Calculated properties

AM05 predicts that iron monoaluminide in #74 (at 2 GPa) has a total magnetic moment per atom of 0.81 μ_B/atom.

r²SCAN-L predicts that FeGaSi in #216 (on the lattice of FeGaGe) (remark: doubtful: the cells may be in different spin or electronic states, so their differences needn't come from the stated change) has a total magnetic moment per atom of 0.56 μ_B/atom.

WC gives nickel carbodiimide in #166 a total magnetic moment per atom of 0.00 μ_B/atom.

DFT-r2SCAN predicts that Sr4CoCuAg2N2 in I4/mmm has a total magnetic moment per atom of 0.15 μ_B/atom.

mBEEF predicts that Ni3Cu in #123 has a total magnetic moment per atom of 0.48 μ_B/atom.

mBEEF gives Ni8LiCu3 in #164 a total magnetic moment per atom of 0.43 μ_B/atom.

DFT (LDA) predicts that Mn2FeSn in #216 has a total magnetic moment per atom of 1.96 μ_B/atom. As measured, Mn2FeSn (alloy, P63/mmc) has a saturation moment per atom of 1.045 μB (5 K, neutron powder diffraction).

SOGGA gives TiCo4Cu3 in I4/mmm (on the lattice of TiCo4Al3) a total magnetic moment per atom of 0.38 μ_B/atom.

mBEEF gives CaMn2NAs in #63 (remark: not the ground state) a total magnetic moment per atom of 0.74 μ_B/atom.

DFT-r2SCAN gives Ta2AlCo5 in #21 a total magnetic moment per atom of 0.45 μ_B/atom.

DFT (LDA) gives cobalt aluminide in #191 a total magnetic moment per atom of 0.39 μ_B/atom.

DFT-PBEsol predicts that TiVZn4 in #216 (remark: not the ground state) has a total magnetic moment per atom of 0.32 μ_B/atom.

TPSS predicts that manganese aluminum in #221 has a total magnetic moment per atom of 1.50 μ_B/atom.

DFT-HSE06 gives Ni2AgAu in P2/m (remark: doubtful: the cell isn't fully relaxed) a total magnetic moment per atom of 0.50 μ_B/atom.

DFT-PBEsol predicts that Mg2Mn2SiGe in #74 (remark: not the ground state) has a total magnetic moment per atom of 0.59 μ_B/atom.

DFT (LDA) gives EuAg2Zn2 in #139 (on the lattice of CaAg2Zn2) a total magnetic moment per atom of 1.40 μ_B/atom.

PBEsol+SOC gives MnNbAl in #194 a total magnetic moment per atom of 0.75 μ_B/atom.

HSEsol gives Fr2MnI2Cl4 in #139 a total magnetic moment per atom of 0.33 μ_B/atom.

rMS-RPBEl gives Sc2Co2MnFeGe4 in #21 (remark: not the ground state) a total magnetic moment per atom of 0.78 μ_B/atom.

DFT-r2SCAN predicts that CrSbF6 in #148 has a total magnetic moment per atom of 0.38 μ_B/atom.

DFT (LDA) gives D03 Fe3Ga in #225 (at 4 GPa) a total magnetic moment per atom of 1.34 μ_B/atom.

PBEsol+SOC predicts that Ti3Zn2Cd in #65 has a total magnetic moment per atom of 0.23 μ_B/atom.

DFT-PBEsol gives CuCd2As2O8 in #2 a total magnetic moment per atom of 0.08 μ_B/atom.

DFT-HSE06 gives Fe2NiSi in F-43m a total magnetic moment per atom of 1.50 μ_B/atom. In experiments on it, the saturation moment per atom is 1.025 μB (inverse Heusler, Hg2CuTi type, SQUID magnetometry).